Computed values

Crystal; Symmetry; System; lab value; Functional; Remark; Result
RbKH2S2O6; P1; uniaxial [001] strain of +3%, laterally clamped; -; HSE06; -; calculated band-gap energy 6.4 eV
TaCo2Al5; I4/mmm; -; -; RPA@r²SCAN; -; E_form -0.4 eV/atom
SrLaCu2Sn12; I4/mmm; -; -; r2SCAN; -; E_form -0.1 eV/atom
ScPt2Ga; Cmcm; -; -; LDA; doubtful: it includes the strain energy of another functional's geometry; E_form -1.0 eV/atom
hexagonal close-packed aluminum; -; -; Al (Fm-3m): volume 16.60 Å³/atom (diffraction); r²SCAN-L; -; cell volume per atom 16 Å³ per atom
Pd5Cu; Cmmm; -; -; r2SCAN; -; maximum first-shell Cu–neighbour separation r_max 2.729 Å
PbGe3; P-4m2; -; -; BLYP; -; cell volume per atom 31 Å³ per atom
Pd2Ni3In3; P-62m; -; -; MACE-MPA-0 (machine-learned potential); -; minimum optical phonon frequency ω_min at the Γ point (imaginary modes negative) 49.93 cm⁻¹
ScPS2Se2; P1; -; -; HSE06; -; incompressibility 25 GPa
Zn4Si3GeO12; P-1; -; -; HSE06; -; "a 4.857 Å; cell parameter along the b axis 4.956 Å; lattice constant c 7.070 Å; D_calc 5.956 g/cm3; mean nearest-neighbour distance 1.834 Å; shortest center-to-vertex distance in the O coordination polyhedron 1.760 Å"
zinc-blende InSb; F-43m; -1.6% biaxial strain in the (110) plane; unstrained InSb (sphalerite, F-43m): band gap 0.17 eV (300 K, direct); r2SCAN; doubtful: the gap is so narrow that the bands may be crossed or inverted; calculated lowest direct bandgap 0.085 eV
Ca3Sc2ZrO9; P-3m1; -; -; r2SCAN; -; E_form -3.1 eV/atom
cesium lead triiodide; Cmcm; -; -; r2SCAN; -; "isotropic aggregate VS 1.127 km s⁻¹; Debye characteristic temperature from elastic data 104.0 K"
GeSn2S4Se2; C2/m; -; -; PET-MAD-S 1.6+D3(BJ) (machine-learned potential); -; incompressibility 38 GPa
SnO2; C2/m; -; SnO2 (P42/mnm): band gap 3.6 eV (bulk); evGW0@PBEsol; -; calculated lowest direct bandgap 3.217 eV
SrGaF5; Immm; -; -; PET-MAD-S 1.6 (machine-learned potential); -; cell volume per atom 16 Å³ per atom